At the r²SCAN level, GaIn2AsSb2 (Pmn2_1) (+2.4% [100] uniaxial strain) shows a strain-induced change in total energy of 3.680 meV atom⁻¹ and a uniaxial tensile stress (negative in compression) of 1.503 GPa.
According to GGA-PBEsol, Pb4S3Se (R-3m) has a calculated lowest direct bandgap of 0.183 eV.
According to MACE-MPA-0 (machine-learned potential), CdAsTe3 (C2/m) (remark: doubtful: it includes the strain energy of another functional's geometry) has a heat of formation of -0.04 eV per atom.
At the PET-OMat-S+D3(BJ) (machine-learned potential) level, GeSn2N4 (Pm) shows a lowest Γ-point phonon frequency excluding acoustic modes (imaginary reported as negative) of -157.3 cm^-1.
In experiments on unstrained TiO2 (I41/amd), the volume is 11.36 Å³/atom (diffraction). According to DFT-LDA, anatase titanium dioxide (-2% [001] uniaxial strain) has an average volume per atom of 11.0 Å³/atom.
At the GGA-PBEsol level, Hf2SiRuN4 (Pmmm) shows a mean density of states in a window of roughly ±0.2 eV centred on E_F of 0.454 states/eV per atom, a DOS spin polarization near E_F of -9.42 % and a maximum site-projected spin moment of 0.320 μB.
At the PET-OMAD-S (machine-learned potential) level, TaNb5As6 (P-6m2) (remark: without LO-TO splitting) shows a highest-frequency Γ mode without LO–TO splitting of 279 cm^-1.
According to PBEsol+D3, Zn4MgS4Se (R3m) has an electron band mass of 0.17 m_e.
In experiments on NaNbO3 (Pbcm), the smallest direct gap is 4.45 eV (295 K, spectroscopic ellipsometry). According to PBEsol0, NaNbO3 (R3c) has a calculated lowest direct bandgap of 4.778 eV.
According to optB88-vdW, PbSn2Si (Pmm2) (lattice fixed to that of Sn2GeSi) (remark: doubtful) has a mean density of states in a window of roughly ±0.2 eV centred on E_F of 0.041 states/eV per atom.
At the GGA-PBE level, Mn5PbSeTe5 (P3m1) shows a heat of formation of -0.13 eV per atom.
Experiment gives unstrained AlN (wurtzite, P63mc) a = 3.112, c = 4.982 Å and a density of 3.26 g/cm³ (300 K). According to GGA-PBEsol, wurtzite aluminum nitride (P6_3mc) (biaxially strained by +1.2% in the (0001) plane) has a lattice constant a of 3.151 Å, a c lattice constant of 4.946 Å, a theoretical density of 3.200 g/cc, an average nearest-neighbor distance ⟨d_NN⟩ of 1.905 Å, a distance from aluminum to the closest atom in its first coordination shell of 1.905 Å and a distance from Al to its farthest first-shell neighbor of 1.907 Å.
At the GGA-PBEsol level, Ta2SrBaO6 (Imm2) (lattice fixed to that of BaSrRu2O6) shows a calculated electronic band gap of 0.00 eV.
At the r²SCAN level, Pb3Ba (R-3m) (biaxially strained by -2.25% in the (0001) plane, cell otherwise fixed) shows a mean density of states in a window of roughly ±0.4 eV centred on E_F of 0.458 states/eV per atom and an average of the two in-plane principal stresses (tension taken as positive) of -1.878 GPa.
At the GGA-PBEsol level, TiSiSb2O (Cm) shows an average nearest-neighbor distance at the 3-coordinate Sb site of 2.712 Å.
At the DFT-LDA level, SnZnO2 (P4mm) (remark: doubtful) shows an electron band mass of 0.34 m_e.